DFT results

At the PBEsol level, a neutral Se vacancy (site 3 of 3) in Cd5 Pb1 S3 Se3 (Cm) (36-atom cell) shows a calculated widest gap near the Fermi level of 1.006 eV and a calculated gap between filled and empty levels of 1.006 eV.
At the PET-OMat-S (machine-learned potential) level, the (1 1 0) surface plane of Co1 Ti4 Zn3 (P4/mmm) (10.7 Å film) shows a surface energy of 1.7 J/m2.
At the HSE06 level, an Ag atom occupying a Zn lattice site in As1 Fr1 Zn1 (P-6m2) (1 in 12) shows a calculated widest gap near the Fermi level of 0.490 eV and a calculated gap between filled and empty levels of 0.000 eV.
At the HSE06 level, Br1 Ca2 H3 (P-3m1) shows a lattice constant a of 3.903 Å and a lattice constant c of 6.877 Å. Experimentally, Br1 Ca2 H3 (P-3m1) has a = 3.914, c = 6.97 Å (cell quoted from ICSD entry 420928).
According to PBEsol, SrScAs (P4/nmm) has a lowest optical phonon at the zone centre (negative if imaginary) of 76.85 cm⁻¹.
At the r2SCAN level, an Au atom occupying a Mg lattice site in ordered MgSnP1.5As0.5 (C2) (1 in 12) shows a substitution energy of 2.2 eV.
At the PBE0@PBE level, the (0 0 1) surface plane of wolframite-type magnesium tungstate (P2/c) (7.4 Å film) shows a calculated band gap of 5.3 eV. Measurements on bulk MgWO4 (wolframite, P2/c) find a band gap of 4.06 eV (direct, optical absorption).
According to PBEsol, K4TlInCl6 (C2/m) has a volume of 31 Å³/atom.
According to rVV10, a neutral Se vacancy in ordered PdSe0.5S1.5 (Pc) (24-atom cell) has a calculated gap between filled and empty levels of 0.000 eV.
According to PBEsol, S substituting for O in La2Cd2PSbO2 (P4mm) (1 in 8) has a substitution energy of 3.6 eV.
According to r2SCAN-L, a Ta atom occupying a Ti lattice site (site 1 of 3) in Rh3 Ti5 (P4/mmm) (1 in 20) has a density of states within about 0.4 eV of the Fermi level of 0.865 states/eV per atom.
According to PBEsol, Sn substituting for Hf (site 3 of 5) in Hf4InN (P2/m) (6.25% Sn) (remark: doubtful: the average over energy may be far from the value at the Fermi level itself, and can even change the other way) has a density of states within about 0.4 eV of the Fermi level of 0.603 states/eV per atom.